## inverse Heusler Fe2CoSi, (001)-plane biaxial strain: +1.5%
PET-OMat-S (machine-learned potential) results
volume: 11.2 Å^3/atom

## MgCd2S3 (P-3m1)
N12-SX results
volume: 19.2 Å^3/atom

## Ru2AlGe (P4/mmm)
PET-OMAD-S (machine-learned potential) results
volume: 13.2 Å^3/atom

## ZrO2 (P42/nmc), at 10 GPa
rigid-ion Morse (force field) results
remark: doubtful
volume: 10.7 Å^3/atom
experiment: ZrO2 (P42/nmc) at ambient pressure: volume 11.13 Å³/atom (diffraction)

## HfTaB4 (Pmmm)
SevenNet-l3i5 (machine-learned potential) results
volume: 9.6 Å^3/atom

## Ga3P2As (P3m1), (0001)-plane biaxial strain: -1.5%
WC results
volume: 20.9 Å^3/atom

## HfTi2Pt4Bi4 (I-42m)
GGA-PBEsol results
volume: 23.1 Å^3/atom

## Ti3Mg2 (R-3m), (0001)-plane biaxial strain: -0.8%
GGA-PBEsol results
volume: 18.1 Å^3/atom

## WHfO4 (Imm2)
HSE results
volume: 19.6 Å^3/atom

## 2H-WS2
vdW-DF3-opt2 results
volume: 17.9 Å^3/atom
experiment: volume 17.68 Å³/atom (diffraction)

## Ge3Si5 (R3m), under uniaxial strain of -1.6% in the [0001] direction
optPBE-vdW results
volume: 21.5 Å^3/atom

## AgYScAl (F-43m)
HISS results
volume: 22.2 Å^3/atom

## Y2CuZnBi2O2 (P-4m2)
LDA results
volume: 18.8 Å^3/atom

## Pb3SnSe4 (Cmmm)
optB88-vdW results
volume: 30.1 Å^3/atom

## YCd2SbO6 (R3)
r²SCAN results
volume: 13.2 Å^3/atom

## Na3ClF2 (P-3m1)
LDA results
volume: 14.3 Å^3/atom